Computed values

formula; symmetry; system; lab value; method; result
ordered Ge₁.₅Si₁.₅N₄; R3; -; -; DFT-PBEsol; "a-axis lattice constant 9.373 Å; c-axis length 5.755 Å; mass per unit volume 4.712 g/cm3; average nearest-neighbour interatomic distance 1.765 Å; shortest Si–X distance (X in the first shell) 1.734 Å; longest Si bond length in the first coordination shell 1.787 Å"
Al1 Ga5 N6; Cm; under biaxial strain of -1.2% in the (001) plane; -; DFT-PBE; "a-axis lattice constant 16.44 Å; lattice parameter b 3.165 Å; c-axis length 5.239 Å; mass per unit volume 5.601 g/cm3; average nearest-neighbour interatomic distance 1.931 Å; shortest Al–X distance (X in the first shell) 1.891 Å"
MAX-phase Ta₂GaC; -; -0.5% uniaxial strain parallel to [0001]; "unstrained Ta2GaC (MAX phase, P63/mmc): a = 3.1, c = 13.57 Å; unstrained Ta2GaC (P63/mmc): density = 13.05 g/cm³ (theoretical density from lattice parameters)"; DFT-PBE; "a-axis lattice constant 3.127 Å; c-axis length 13.56 Å; mass per unit volume 12.83 g/cm3; average nearest-neighbour interatomic distance 2.341 Å; shortest C–X distance (X in the first shell) 2.183 Å; longest C bond length in the first coordination shell 2.183 Å"
Co2 Ga6 La1 Ru1; Cmcm; -; -; DFT-PBE; "a-axis lattice constant 7.076 Å; lattice parameter b 24.34 Å; c-axis length 4.159 Å"
Ag2 Al5 Ni1; Pmm2; under biaxial strain of -1.2% in the (001) plane; -; DFT-PBEsol; "a-axis lattice constant 2.952 Å; lattice parameter b 3.743 Å; c-axis length 10.93 Å; mass per unit volume 5.627 g/cm3; average nearest-neighbour interatomic distance 2.590 Å; shortest Ag–X distance (X in the first shell) 2.501 Å"
LiZnPS4; I-4; at 2 GPa; LiZnPS4 (I-4) at ambient pressure: a = 5.738, c = 8.914 Å (diffraction); DFT-PBE; "a-axis lattice constant 5.682 Å; c-axis length 8.972 Å; mass per unit volume 2.655 g/cm3; average nearest-neighbour interatomic distance 2.146 Å; shortest S–X distance (X in the first shell) 2.059 Å; longest S bond length in the first coordination shell 2.059 Å"
AlBNSb; Pmm2; -; -; rev-vdW-DF2; "a-axis lattice constant 2.856 Å; lattice parameter b 5.544 Å; c-axis length 8.268 Å; mass per unit volume 4.403 g/cm3; average nearest-neighbour interatomic distance 1.775 Å"
S1 Se1 Sn1; P-3m1; at a pressure of 2 GPa; S1 Se1 Sn1 (CdI2 type (C6), P-3m1) at ambient pressure: a = 3.723 Å; rev-vdW-DF2; "a-axis lattice constant 3.749 Å; c-axis length 11.45 Å; mass per unit volume 5.471 g/cm3; average nearest-neighbour interatomic distance 2.657 Å; ⟨d⟩ from the Sn site to its 6 NNs 2.657 Å"
Ag4Cu3Sn3; Amm2; at 10 GPa; -; DFT-PBEsol; "a-axis lattice constant 4.575 Å; lattice parameter b 2.936 Å; c-axis length 23.98 Å; mass per unit volume 10.08 g/cm3; average nearest-neighbour interatomic distance 2.699 Å; ⟨d⟩ from the Sn site to its 12 NNs 2.870 Å"
Al1 Co1 La2 O6; P4/mmm; -; -; DFT-PBE; "a-axis lattice constant 5.396 Å; c-axis length 3.823 Å; mass per unit volume 6.858 g/cm3; average nearest-neighbour interatomic distance 2.063 Å; shortest Al–X distance (X in the first shell) 1.900 Å; longest Al bond length in the first coordination shell 1.912 Å"
Al2 Ga3 In1 Sb6; Cm; +0.8% uniaxial strain parallel to [100]; -; DFT-PBEsol; "a-axis lattice constant 6.267 Å; lattice parameter b 16.74 Å; c-axis length 6.223 Å; mass per unit volume 6.507 g/cm3; average nearest-neighbour interatomic distance 2.827 Å; shortest In–X distance (X in the first shell) 2.972 Å"
F6 Li2 Mn1; P-3m1; -; a = 8.42, c = 4.59 Å (diffraction); DFT-PBEsol; "a-axis lattice constant 8.506 Å; c-axis length 4.390 Å; mass per unit volume 3.310 g/cm3; average nearest-neighbour interatomic distance 1.852 Å; shortest Mn nearest-neighbor distance 1.808 Å"